r-TiO2 (rutile phase), (110) film clamped to the lattice of WO2, space group Imma by HSE06 on r²SCAN+rVV10 geometries (remark: not checked against measurements) → calculated E_g 3.64 eV
tetragonal (P42/nmc) Hf0.5Zr0.5O2 with Sc on 6.25% of the cation sites and compensating vacancies on 1.56% of the O sites, stress-free, one quasi-random Hf15Zr15Sc2O63 cell by r²SCAN+rVV10 (remark: not checked against measurements) → calculated E_g (counting any defect levels) 4.53 eV
monoclinic (P21/c) ZrO2 with uncompensated vacancies on 1.56% of the O sites, clamped to the polar phase's (001) plane at -2% biaxial strain, in its own lowest orientation, Zr32O63 cell by HSE06 on r²SCAN+rVV10 geometries (remark: not checked against measurements) → calculated E_g (counting any defect levels) 2.21 eV
180° domain wall on the (11-20) plane in wurtzite GaN, inversion domain boundary of armchair type, -3% equibiaxial strain ⊥ c by HSE06 on r²SCAN+rVV10 geometries (remark: not checked against measurements; small changes of the gap are unreliable) → calculated E_g (of a single domain, on the supercell's k-mesh) 3.33 eV, calculated E_g (with the walls, on the supercell's k-mesh) 3.44 eV, VBM shift relative to a single domain -0.03 eV, CBO relative to a single domain 0.08 eV
polar o-phase Hf0.5Zr0.5O2 (Pca2_1) doped with Ca on 3.12% of cation sites, with 1.56% of the O sites vacant for charge compensation and a further 1.56% vacant uncompensated, zero stress, single Zr16Hf15CaO62 SQS, homogeneous polarization switching via Pbcm, O ions crossing the cation planes by HSE06 on r²SCAN+rVV10 geometries → calculated E_g (at the transition state) 1.96 eV
wurtzite Al0.67Sc0.33N with Y on 4.17% of the cation sites, stress-free, one quasi-random Al30Sc16Y2N48 cell by r2SCAN (remark: the same calculation in HSE06 missed its lab check) → calculated E_g (counting any defect levels) 3.68 eV
Sc-doped polar orthorhombic ZrO2 (Pca2₁) with Sc on 6.25% of cation sites and charge-compensating vacancies on 1.56% of O sites, +2% biaxial strain relative to the polar phase's (001) plane, lowest-energy orientation for this phase, one Zr30Sc2O63 SQS cell by HSE06 on r²SCAN+rVV10 geometries (remark: not checked against measurements) → calculated E_g (counting any defect levels) 4.97 eV
antipolar orthorhombic Pbca ZrO2, epitaxially strained to the (111) plane of the polar phase at -1% biaxial strain, in its own lowest-energy orientation by PBEsol (remark: not checked against measurements) → calculated E_g 3.83 eV
180° domain wall on the (31-40) plane in wurtzite AlN, kinked IDB*, kink spacing 3½ cells, migrating by kink motion, -4% biaxial strain perpendicular to the polar axis by HSE06 on r²SCAN+rVV10 geometries (remark: not checked against measurements; small changes of the gap are unreliable) → calculated E_g (of a single domain, on the supercell's k-mesh) 6.11 eV, calculated E_g (with the walls, on the supercell's k-mesh) 6.14 eV, VBM shift relative to a single domain -0.05 eV, CBO relative to a single domain -0.01 eV
P21/c ZrO2 with 12.5% of the cations replaced by Ti, +2% biaxial strain relative to the polar phase's (111) plane, lowest-energy orientation for this phase, one Zr28Ti4O64 SQS cell by r2SCAN (remark: not checked against measurements) → calculated E_g (counting any defect levels) 3.50 eV
non-polar orthorhombic Hf0.5Zr0.5O2 (space group Pbcn) doped with 3.12 cat.% Pb and charge-balanced by oxygen vacancies on 1.56% of oxygen sites, zero external stress, random alloy modelled by one Zr16Hf15PbO63 SQS by HSE06 on r²SCAN+rVV10 geometries (remark: not checked against measurements) → calculated E_g (counting any defect levels) 4.55 eV
tetragonal (P42/nmc) ZrO2 with Ga on 6.25% of the cation sites and compensating vacancies on 1.56% of the O sites, clamped to the polar phase's (001) plane at +1% biaxial strain, in its own lowest orientation, one quasi-random Zr30Ga2O63 cell by PBEsol (remark: not checked against measurements; the tetragonal cell is distorted, and is tetragonal only on average) → calculated E_g (counting any defect levels) 3.79 eV
antipolar orthorhombic Pbca Hf0.5Zr0.5O2 with a gadolinium cation fraction of 6.25% and a compensating oxygen-vacancy concentration of 1.56% of O sites, -2% biaxial strain relative to the polar phase's (111) plane, lowest-energy orientation for this phase, one Hf15Zr15Gd2O63 SQS cell by HSE06 on r²SCAN+rVV10 geometries (remark: not checked against measurements; 4f levels left out) → calculated E_g (counting any defect levels) 4.90 eV
Ruddlesden–Popper Sr3Ti2O7 by DD-PBE0 on r²SCAN+rVV10 geometries → calculated E_g 3.61 eV; vs experimental value: band gap = 3.44 eV (powder, 295 K, diffuse reflectance)
antipolar orthorhombic Pbca ZrO2 with a scandium cation fraction of 6.25% and a compensating oxygen-vacancy concentration of 1.56% of O sites, zero external stress, random alloy modelled by one Zr30Sc2O63 SQS by HSE06 on r²SCAN+rVV10 geometries (remark: not checked against measurements) → calculated E_g (counting any defect levels) 4.97 eV
perovskite modification of BaZrO3, (001) film at +1% biaxial strain, space group Fmmm by HSE06 on r²SCAN+rVV10 geometries (remark: not checked against measurements; its symmetry isn't settled) → calculated E_g 4.66 eV
polar orthorhombic (Pca21) ZrO2 with Fe on 6.25% of the cation sites and compensating vacancies on 1.56% of the O sites, stress-free, one quasi-random Zr30Fe2O63 cell, uniform polarization reversal with the polar and spacer layers swapping roles by HSE06 on r²SCAN+rVV10 geometries → calculated E_g (at the transition state) 4.05 eV
180° domain wall on the (10-10) plane in wurtzite MgSe, zigzag inversion domain boundary IDB* by r²SCAN+rVV10 (remark: not checked against measurements; small changes of the gap are unreliable) → calculated E_g (of a single domain, on the supercell's k-mesh) 3.33 eV, calculated E_g (with the walls, on the supercell's k-mesh) 3.29 eV, VBM shift relative to a single domain 0.06 eV, CBO relative to a single domain 0.01 eV
wurtzite GaN alloyed with Dy at 8.33% of the cation sites, zero external stress, random alloy modelled by one Ga44Dy4N48 SQS by HSE06 on r²SCAN+rVV10 geometries (remark: this method missed its lab check; 4f levels left out) → calculated E_g (counting any defect levels) 3.21 eV
Mg-doped polar orthorhombic ZrO2 (Pca2₁) with Mg on 3.12% of cation sites and charge-compensating vacancies on 1.56% of O sites, +1% biaxial strain relative to the polar phase's (001) plane, lowest-energy orientation for this phase, one Zr31MgO63 SQS cell by HSE06 on r²SCAN+rVV10 geometries (remark: not checked against measurements) → calculated E_g (counting any defect levels) 5.16 eV
layered hexagonal GaN alloyed with Lu (8.33% of the cation sublattice), flat layers imposed, zero external stress, random alloy modelled by one Ga44Lu4N48 SQS by PBEsol (remark: the same calculation in HSE06 missed its lab check) → calculated E_g (counting any defect levels) 1.31 eV
Ruddlesden-Popper form of Sr5Ti4O13, (001) film at +2% biaxial strain, space group Cmc21 by HSE06 on r²SCAN+rVV10 geometries (remark: not checked against measurements) → calculated E_g 3.58 eV
polar orthorhombic (Pca21) Hf0.5Zr0.5O2 with Sc on 6.25% of the cation sites and F on 3.12% of the anion sites, stress-free, one quasi-random Hf15Zr15Sc2O62F2 cell by r²SCAN+rVV10 (remark: not checked against measurements) → calculated E_g (counting any defect levels) 4.54 eV
monoclinic P21/c HfO2 with 6.25% cation-site Er doping and 1.56% of O sites vacant for charge compensation, zero external stress, random alloy modelled by one Hf30Er2O63 SQS by HSE06 (remark: not checked against measurements; 4f levels left out) → calculated E_g (counting any defect levels) 5.41 eV